Calculated properties

Compound	Space group	Case	Theory	Remark	Result	experiment
tetragonal Hf2FeIn	P4/mmm	-	PBEsol	-	incompressibility 127 GPa	-
La4ZnCdAs8	I-42m	+1% uniaxial strain along [100]	PET-OMat-S (machine-learned potential)	-	strain energy 0.819 meV per atom; axial stress under uniaxial loading (tensile positive) 1.023 GPa	-
hexagonal La3CuZrS7	P6_3	+2.4% biaxial strain parallel to (10-10), zero out-of-plane strain	HISS	-	computed direct gap E_g,dir 3.335 eV; directional harmonic mean hole mass ⟨1/m_h*⟩⁻¹ 1.303 mₑ	-
rock-salt hafnium carbide	Fm-3m	-	MACE-MPA-0 (machine-learned potential)	-	mean atomic volume 12.6 Å3/atom	-
rhombohedral Sc3In3SnSe8	R-3m	at 1 GPa	PBEsol	-	mean atomic volume 24.9 Å3/atom	-
tetragonal Mg2TiPb	P4/mmm	-	PBEsol+SOC	-	density of states within about 0.2 eV of the Fermi energy 0.662 states/eV per atom; Fermi-surface average of v_F 3.564 10⁵ m/s	-
monoclinic MgZn2	C2/c	+0.5% biaxial strain parallel to (001)	WC	-	mean atomic volume 15.8 Å3/atom	unstrained MgZn2 (P63/mmc): volume = 16.23 Å³/atom (diffraction)
orthorhombic MnCoB2	Pmc2_1	at 2 GPa	LDA	doubtful	MCA energy (positive for easy-axis anisotropy) 0.002 meV per atom; magneto-crystalline anisotropy energy (MAE) per volume (positive values favour an easy axis) 0.042 MJ/m³; local orbital moment on the most magnetic species 0.008 Bohr magnetons	-
Cu4In3Sn3	P3m1	-	BEEF-vdW	doubtful: it includes the strain energy of another functional's geometry	ΔE_f 0.06 eV/atom	-
cubic Cs2LiYI6	Fm-3m	-	r²SCAN	-	average electron effective mass 1.00 mₑ	-
monoclinic WCo2	C2/m	-	PBEsol	-	mean W-site bond distance (CN = 12) 2.572 Å	-
tetragonal Zr2IrNi3Si4	P-4m2	-0.5% biaxial strain parallel to (001)	r²SCAN	-	cell parameter a 3.826 Å; lattice parameter c 9.512 Å; mass per unit volume 7.906 g/cm^3; mean nearest-neighbor separation 2.384 Å; shortest Zr–neighbor distance in the first coordination shell 2.918 Å; longest Zr–X distance (X = first-shell neighbor) 3.476 Å	-
monoclinic LiH3NI	P2_1	-	LDA	doubtful: it includes the strain energy of another functional's geometry	ΔE_f -0.89 eV/atom	-
tetragonal TiPt2Al5	I4/mmm	-	EAM (force field)	doubtful: it relaxed to a cell whose proportions differ from the given one's by over 8%	mean atomic volume 15.9 Å3/atom	-
orthorhombic LaPS	Pnma	+1.5% [100] uniaxial strain	PBEsol	-	strain energy 1.993 meV per atom; axial stress under uniaxial loading (tensile positive) 1.940 GPa	-
ZrCu3S4	P-43m	-	PBEsol	-	ΔE_f -0.59 eV/atom	-
orthorhombic Zr3TiO8	Cmmm	-	PBEsol	-	ΔE_f -3.35 eV/atom	-
monoclinic Co3PdNi4	C2/m	-2% biaxial strain parallel to (100)	PBEsol	-	mean atomic volume 10.8 Å3/atom	-
orthorhombic Rh2Pt7	Fmmm	using the Co2Pt7 cell parameters	PBEsol	-	density of states within about 0.2 eV of the Fermi energy 1.787 states/eV per atom; Voigt–Reuss–Hill shear modulus 107.7 GPa; VRH Young's modulus 292.8 GPa; Poisson's ratio (Voigt–Reuss–Hill average) 0.360; longitudinal wave speed c_L in a polycrystal 4.905 km s⁻¹; speed of sound (shear waves, polycrystal) 2.295 km s⁻¹	-
orthorhombic TiWMoCo	Imm2	-	vdW-DF-cx	-	computed band gap 0.00 eV	-
ramsdellite titanium dioxide	Pnma	-2.4% [001] uniaxial strain	HSE06	-	longest Ti–X distance (X = first-shell neighbor) 2.057 Å; mean strain normal to the load axis 0.613 %	-
cubic TaCo	Pm-3m	-	optB88-vdW	not the ground state	density of states within about 0.2 eV of the Fermi energy 1.177 states/eV per atom; Fermi-surface average of v_F 2.525 10⁵ m/s; spin polarization P close to the Fermi level -8.46 %; maximum spin magnetic moment on a single atom 1.358 Bohr magnetons	-
tetragonal Gd4Fe3ReSi4	I-42m	-	PBEsol	-	mass per unit volume 8.412 g/cm^3; mean nearest-neighbor separation 2.516 Å; cell parameter a 5.741 Å; lattice parameter c 13.12 Å; mean Re-site bond distance (CN = 4) 2.410 Å	-
cubic InGaSe2	Fd-3m	-	r²SCAN-L	-	density of states within about 0.4 eV of the Fermi energy 0.289 states/eV per atom	-